{"formula": "Cu6 Ga5 Hf3", "sg": "C2/m, no. 12", "case": "Vac_Ga (q = 0) center (5-fold site), 28-site supercell, all Δμ = 0 relative to the elemental phases", "xc": "HSE06 hybrid DFT", "remark": "doubtful: it includes the strain energy of another functional's geometry", "E_form [eV]": 2.11}
{"formula": "Au1 Pt2", "sg": "I4/mmm, no. 139", "xc": "r²SCAN+SOC", "mean density of states in a window of roughly ±0.2 eV centred on EF [states/eV per atom]": 0.992, "average Fermi velocity [10⁵ m/s]": 3.749}
{"formula": "Ni7 V1", "sg": "P-6m2, no. 187", "case": "Va_Ni (q = 0) center (site 2 of 3), 24-site supercell, μ_Ni at the Ni-rich limit", "xc": "MACE-MPA-0 (machine-learned potential)", "E_form [eV]": 1.56}
{"formula": "InAgCu6Ni4Sn4", "sg": "C2/m", "xc": "OFR2", "remark": "doubtful: it includes the strain energy of another functional's geometry", "formation energy per atom [eV per atom]": 0.00}
{"formula": "Co3AlSi5", "sg": "C2/c", "case": "(110) surface, 9.7 Å film", "xc": "DFT (PBEsol)", "mean density of states in a window of roughly ±0.2 eV centred on EF [states/eV per atom]": 0.597}
{"formula": "Co6 Ir1 Ni2 Pt1", "sg": "Pm, no. 6", "xc": "DFT (PBEsol)", "K0 [GPa]": 251}
{"formula": "δ-AuSn", "sg": "P63/mmc", "case": "Ga substituting for Au, 25% Ga", "xc": "DFT-LDA", "mean density of states in a window of roughly ±0.4 eV centred on EF [states/eV per atom]": 0.379}
{"formula": "Cu1 P1 S3", "sg": "P42/mnm, no. 136", "case": "Te_S center (2-fold site), sublattice concentration 1/24", "xc": "r2SCAN meta-GGA", "substitution energy [eV]": 0.82}
{"formula": "MnCo3Ga4", "sg": "P4/mmm", "case": "(110) surface, 7.9 Å film", "xc": "r2SCAN meta-GGA", "net magnetic moment μ [Bohr magnetons per atom]": 0.59}
{"formula": "In1 Pt2 Sc1", "case": "slab model of the (110) surface, thickness ≈ 7 Å, Cd substituted for the outermost In", "xc": "DFT-LDA", "mean density of states in a window of roughly ±0.2 eV centred on EF [states/eV per atom]": 0.420}
{"formula": "Co2 Fe2 Ni1", "sg": "R3m, no. 160", "xc": "r2SCAN meta-GGA", "unit-cell edge length a [Å]": 2.510, "c-axis lattice parameter [Å]": 30.80, "theoretical density [g/cm³]": 8.547, "average nearest-neighbour interatomic distance [Å]": 2.498, "shortest interatomic distance [Å]": 2.489}
{"formula": "At2 Cd1", "sg": "R-3m, no. 166", "case": "two-dimensional crystal, 3-layer", "xc": "PBEsol+D3", "electron affinity χ [eV]": 4.15}
{"formula": "Al2O3 (aluminum(III) oxide)", "sg": "Pm, no. 6", "xc": "HSE12s", "calculated largest spacing between adjacent energy levels near the Fermi level [eV]": 6.752, "calculated energy of the lowest unoccupied state relative to the highest occupied state [eV]": 6.752, "measured": "Al2O3 (R-3c): band gap = 9.0 eV"}
{"formula": "ordered Ga0.75Al0.25Se", "sg": "P63mc, no. 186", "xc": "HSE06+D3(BJ)", "calculated largest spacing between adjacent energy levels near the Fermi level [eV]": 1.858, "calculated energy of the lowest unoccupied state relative to the highest occupied state [eV]": 1.858}
{"formula": "KICl2 (potassium iododichloride)", "sg": "R-3m, no. 166", "case": "I_Cl (q = 0) center, 28-atom supercell", "xc": "M05-2X", "calculated largest spacing between adjacent energy levels near the Fermi level [eV]": 5.960, "calculated energy of the lowest unoccupied state relative to the highest occupied state [eV]": 5.960}
{"formula": "YAgTeS", "sg": "Cmm2", "xc": "HSE06 hybrid DFT", "remark": "doubtful: it includes the strain energy of another functional's geometry", "E_mix (ref. YAgS2 and YAgTe2, both P-421m) [meV atom⁻¹]": 30.02}
{"formula": "Cu2 Mg1 O3", "sg": "Pmmn, no. 59", "case": "P_Mg center, 25% P substitution", "xc": "HSE06 hybrid DFT", "mean density of states in a window of roughly ±0.4 eV centred on EF [states/eV per atom]": 0.309}
{"formula": "Cl4 Fe1 Li1", "sg": "I-4, no. 82", "case": "(100) slab, 11.1-Å-thick slab", "xc": "HSE06 hybrid DFT", "IP [eV]": 8.95}
{"formula": "Ca1 F12 Sb2", "case": "Vac_F (q = 0) center (site 5 of 6) in a sheet, 30-site supercell, all Δμ = 0 relative to the elemental phases", "xc": "SOGGA", "remark": "doubtful: it includes the strain energy of another functional's geometry", "E_form [eV]": 3.58}
{"formula": "Br2 Cu1 Fe1 I2", "sg": "C2, no. 5", "xc": "DFT (PBEsol)", "remark": "not the ground state", "largest local magnetic moment (spin contribution) [μB]": 3.513}
{"formula": "ordered Zr0.5Ti1.5N", "sg": "Amm2, no. 38", "case": "Vac_Ti (q = 0) center (site 2 of 2), 24-atom supercell", "xc": "DFT (PBEsol)", "mean density of states in a window of roughly ±0.4 eV centred on EF [states/eV per atom]": 0.628}
{"formula": "In1 Si1 Te3", "sg": "P-31m, no. 162", "case": "two-dimensional crystal, 2-layer", "xc": "GAM", "hole conductivity effective mass (directional harmonic mean) [m_e]": 0.335}
{"formula": "ordered Hf0.2Ti0.8S0.8Se1.2", "sg": "P3m1, no. 156", "case": "Sb_Ti center (site 2 of 4), 25% Sb substitution", "xc": "r²SCAN+D3(BJ)", "mean density of states in a window of roughly ±0.4 eV centred on EF [states/eV per atom]": 0.341}
{"formula": "Al5 Co2 Ni1 Ru2", "sg": "R-3m, no. 166", "xc": "r2SCAN meta-GGA", "K0 [GPa]": 204}
{"formula": "Cr3 Pd1", "sg": "Pm-3n, no. 223", "xc": "DFT (PBEsol)", "mean density of states in a window of roughly ±0.4 eV centred on EF [states/eV per atom]": 1.362, "arithmetic mean of the Voigt and Reuss shear moduli [GPa]": 65.29, "E_Hill [GPa]": 180.7, "stiffness matrix element C11 [GPa]": 422.3, "stiffness matrix element C12 [GPa]": 178.4, "stiffness matrix element C44 [GPa]": 41.81}
{"formula": "Au4 Ca2 Ga3 Sn1", "sg": "P-4m2, no. 115", "case": "Sn_Ga (q = 0) center (4-fold site), 30-atom supercell", "xc": "r2SCAN meta-GGA", "mean density of states in a window of roughly ±0.4 eV centred on EF [states/eV per atom]": 0.376}
{"formula": "Ga1 Pd14 V1", "sg": "P4/mmm, no. 123", "case": "Va_Pd (q = 0) center (site 3 of 5), 32-site supercell, all Δμ = 0 relative to the elemental phases", "xc": "r²SCAN+D3(BJ)-ATM", "E_form [eV]": 1.49}
{"formula": "Ag2SnFCl5", "sg": "I4mm", "xc": "PET-MAD-S 1.6 (machine-learned potential)", "volume [Å3/atom]": 29.4}
{"formula": "Al3 Fe1 Ti2", "sg": "P63/mmc, no. 194", "case": "(10-10) slab, 13.1-Å-thick slab", "xc": "HSE06 hybrid DFT", "mean density of states in a window of roughly ±0.2 eV centred on EF [states/eV per atom]": 0.283, "spin polarization ratio near the Fermi energy [%]": 22.47, "largest local magnetic moment (spin contribution) [μB]": 2.721}
{"formula": "Hf2PbC", "sg": "P63/mmc", "xc": "optB86b-vdW", "mean density of states in a window of roughly ±0.4 eV centred on EF [states/eV per atom]": 0.384}
{"formula": "Ag1 Pt2 Sc1", "sg": "I4/mmm, no. 139", "case": "Cu_Ag center, sublattice concentration 1/8", "xc": "DFT (PBEsol)", "mean density of states in a window of roughly ±0.4 eV centred on EF [states/eV per atom]": 0.360}
{"formula": "Sr2CdGe2OS6", "sg": "P-421m", "xc": "r2SCAN meta-GGA", "K0 [GPa]": 45}